Computed values

Crystal, Space group, Case, Theory, Remark, Result, experiment
K4Cu2SbBi, "Amm2, #38", "Sn substitutional on Sb (Sn(Sb)), substitution level 1/4", r²SCAN, -, cell parameter a 6.368 Å; b lattice parameter 10.71 Å; unit-cell parameter c 7.889 Å; average distance from the dopant site to its 2 nearest neighbors 2.516 Å; atomic volume change ΔΩ/Ω0 0.961 %, -
Ru2Al3, "I4/mmm, #139", -, PBEsol, -, cell parameter a 3.073 Å; unit-cell parameter c 14.26 Å, -
Ba4Sn3O10, "I4/mmm, #139", "Ga substitutional on Sn (Ga(Sn)) (site 1 of 2), substitution level 1/6", r²SCAN, -, cell parameter a 4.128 Å; unit-cell parameter c 29.73 Å; average distance from the dopant site to its 6 nearest neighbors 2.029 Å; atomic volume change ΔΩ/Ω0 -1.066 %, -
Ag2ZnSnS3Te, "P1, #1", "Se substitutional on Te (Se(Te)), substitution level 1/4", r²SCAN, -, cell parameter a 5.631 Å; b lattice parameter 5.633 Å; unit-cell parameter c 7.328 Å; average distance from the dopant site to its 4 nearest neighbors 2.626 Å; atomic volume change ΔΩ/Ω0 -1.180 %, -
SnS2, R-3m, "Ca substituting for Sn (site 2 of 2), 1 in 12", r2SCAN+D3(BJ), -, cell parameter a 3.677 Å; unit-cell parameter c 53.54 Å; atomic volume change ΔΩ/Ω0 0.857 %, -
Ba2TaRuO6, "Fm-3m, #225", "Sb substitutional on Ta (Sb(Ta)), substitution level 1/4", r²SCAN, -, cell parameter a 8.116 Å; average distance from the dopant site to its 6 nearest neighbors 1.970 Å; atomic volume change ΔΩ/Ω0 0.313 %, -
KZn4P3, "R-3m, #166", "Cu substitutional on Zn (Cu(Zn)) (4-fold site), substitution level 1/16", r²SCAN, -, cell parameter a 4.004 Å; unit-cell parameter c 33.99 Å; average distance from the dopant site to its 4 nearest neighbors 2.473 Å; atomic volume change ΔΩ/Ω0 -1.255 %, -
cubic Pt3Al, -, "Si substitutional on Pt (Si(Pt)), x_Si = 4.17%", r²SCAN, -, cell parameter a 3.885 Å; average distance from the dopant site to its 12 nearest neighbors 2.713 Å; atomic volume change ΔΩ/Ω0 -0.503 %, -
A15 Ta3Sn, -, "Zn substitutional on Ta (Zn(Ta)), substitution level 1/24", r²SCAN, -, cell parameter a 5.287 Å; average distance from the dopant site to its 14 nearest neighbors 3.098 Å; atomic volume change ΔΩ/Ω0 -0.330 %, -
Ag2BiAlS4, "Pmn2_1, #31", -, r²SCAN, -, cell parameter a 8.925 Å; b lattice parameter 6.719 Å; unit-cell parameter c 6.372 Å, -
HfNi4Si2, P42/mnm, -, r²SCAN, -, cell parameter a 6.889 Å; unit-cell parameter c 3.637 Å, -
L12 AuCu3, "Pm-3m, #221", "Ag substitutional on Cu (Ag(Cu)), substitution level 1/24", r²SCAN, -, cell parameter a 3.755 Å; average distance from the dopant site to its 12 nearest neighbors 2.712 Å; atomic volume change ΔΩ/Ω0 1.461 %, -
K2AuAgO4, Pm, "Cu substituting for Ag, 1 in 4", HSE06, -, cell parameter a 5.866 Å; b lattice parameter 4.393 Å; unit-cell parameter c 12.00 Å; average distance from the dopant site to its 4 nearest neighbors 1.826 Å; atomic volume change ΔΩ/Ω0 -0.901 %, -
Na2LiScCl6, "R3, #146", -, r²SCAN, -, cell parameter a 6.717 Å; unit-cell parameter c 17.68 Å, -
Cu2ZnSnS4, "I-4, #82", -, r²SCAN, -, cell parameter a 5.413 Å; unit-cell parameter c 10.82 Å, "a = 5.434, c = 10.838 Å (single crystal, off-stoichiometric, Cu/(Zn+Sn)=0.99, Zn/Sn=0.90)"
L12 PtNi3, -, "Al substitutional on Ni (Al(Ni)), substitution level 1/24", r²SCAN, -, cell parameter a 3.629 Å; average distance from the dopant site to its 12 nearest neighbors 2.580 Å; atomic volume change ΔΩ/Ω0 0.529 %, -
YPd2Zn4, "P4_2/mnm, #136", -, r²SCAN, -, cell parameter a 7.356 Å; unit-cell parameter c 4.289 Å; mass per unit volume 8.060 g/cm3; average nearest-neighbor distance 2.606 Å; shortest interatomic distance 2.555 Å, -
Zr2Ti2VN5, "R-3m, #166", -, r²SCAN, -, cell parameter a 3.083 Å; unit-cell parameter c 37.66 Å, -
ordered Ta0.25Nb0.75P, "P1, #1", "Ti substitutional on Ta (Ti(Ta)), substitution level 1/4", r²SCAN, -, cell parameter a 4.724 Å; b lattice parameter 6.166 Å; unit-cell parameter c 9.445 Å; average distance from the dopant site to its 6 nearest neighbors 2.523 Å; atomic volume change ΔΩ/Ω0 -0.181 %, -
Zn4B6O13, I-43m, -, r²SCAN, -, cell parameter a 7.463 Å, a = 7.48 Å (diffraction)
D019 Fe3Sn, -, "W substitutional on Sn (W(Sn)), substitution level 1/6", r²SCAN, "doubtful: the cells may differ in a second way, such as a distortion that only some of them made, so their differences needn't come from the stated change", cell parameter a 5.442 Å; unit-cell parameter c 4.341 Å; average distance from the dopant site to its 12 nearest neighbors 2.676 Å; atomic volume change ΔΩ/Ω0 -1.744 %, -
Zn2SiF8, "C2/m, #12", "S substitutional on F (S(F)) (2-fold site), substitution level 1/24", PBEsol, -, cell parameter a 8.679 Å; b lattice parameter 6.550 Å; unit-cell parameter c 4.913 Å; average distance from the dopant atom to the nearest neighboring atom 2.175 Å; atomic volume change ΔΩ/Ω0 16.07 %, -
Bi5SbS3Te6, -, 2D sheet, PBEsol, -, cell parameter a 4.204 Å; b lattice parameter 11.15 Å; out-of-plane distance between the outermost atoms 7.613 Å, -
RbHS, "R3m, #160", -, PBEsol, -, cell parameter a 5.153 Å; unit-cell parameter c 9.983 Å, -
RbKPb2As2, P3m1, "Cs substituting for Rb, 1 in 4", r²SCAN, -, cell parameter a 4.333 Å; unit-cell parameter c 12.86 Å; average distance from the dopant site to its 3 nearest neighbors 3.466 Å; atomic volume change ΔΩ/Ω0 1.033 %, -
BaTiO3, C2221, "Pd substituting for Ti (site 1 of 2), 1 in 6", PBEsol, -, cell parameter a 5.694 Å; b lattice parameter 9.862 Å; unit-cell parameter c 13.86 Å; average distance from the dopant site to its 6 nearest neighbors 2.000 Å; atomic volume change ΔΩ/Ω0 -0.349 %, -
enargite-type Cu3PSe4, -, "Sn substitutional on Cu (Sn(Cu)) (site 1 of 2), substitution level 1/12", r²SCAN, -, cell parameter a 8.085 Å; b lattice parameter 6.590 Å; unit-cell parameter c 6.370 Å; average distance from the dopant site to its 4 nearest neighbors 2.843 Å; atomic volume change ΔΩ/Ω0 4.010 %, -
La2Nb2O5S2, "I4/mmm, #139", -, r²SCAN, -, cell parameter a 4.069 Å; unit-cell parameter c 22.69 Å, -
cubic perovskite SrFeO3, -, "Rh substitutional on Sr (Rh(Sr)), substitution level 1/7", r²SCAN, -, cell parameter a 3.850 Å; atomic volume change ΔΩ/Ω0 1.733 %, -
LaY5Bi6, "C2/m, #12", -, r²SCAN, -, cell parameter a 7.815 Å; b lattice parameter 13.54 Å; unit-cell parameter c 7.815 Å, -
AgS2, "Fmmm, #69", -, r2SCAN+D3(BJ), -, cell parameter a 3.706 Å; b lattice parameter 10.52 Å; unit-cell parameter c 12.70 Å, -
ordered Cd0.25Hg0.25Zn0.5Se, "Pmm2, #25", "In substitutional on Hg (In(Hg)), substitution level 1/4", r²SCAN, -, cell parameter a 4.178 Å; b lattice parameter 8.339 Å; unit-cell parameter c 5.994 Å; average distance from the dopant site to its 4 nearest neighbors 2.640 Å; atomic volume change ΔΩ/Ω0 1.270 %, -